DFT results

We ran PBE on L12 Fe3Ga [Pm-3m] and found that its magnetization M is 1.75 μB/atom.
When LaLuCO [R3m] (+3% uniaxial strain along [0001]) is calculated with r²SCAN, the E(ε) − E(0) is 7.585 meV per atom and the uniaxial stress (+ tensile, − compressive) is 5.117 GPa.
We ran HSE06 on orthorhombic tridymite (SiO2) [C2221] (+1% biaxial strain in the (001) plane) and found that its calculated smallest valence-to-conduction band gap at the same k-point is 7.264 eV. Experiment gives unstrained SiO2 (P42/mnm) an optical gap of 8.75 eV (single crystal, 290 K, optical absorption threshold).
We ran PBE+D3(BJ) on Mo4SSe7 [P3m1] (-1% biaxial strain in the (0001) plane) and found that its strain perpendicular to the (0001) plane is 0.413 %.
When TaNbC2 [P4/mmm] (+2% biaxial strain in the (110) plane) is calculated with PBEsol, the calculated energy band gap is 0.00 eV.
We ran MACE-MPA-0 (machine-learned potential) on Rb3LiO2 [Pn-3m] and found that its elastic tensor component C11 is 64.87 GPa, its elastic tensor component C12 is 4.85 GPa and its elastic tensor component C44 is -18.50 GPa.
We ran HSE06@PBE on CdZn2O3 [P63mc] (+0.8% uniaxial strain along [0001]) and found that its calculated energy band gap is 1.63 eV.
When ScGaAlN3 [Imm2] is calculated with revPBE, the calculated smallest valence-to-conduction band gap at the same k-point is 2.026 eV.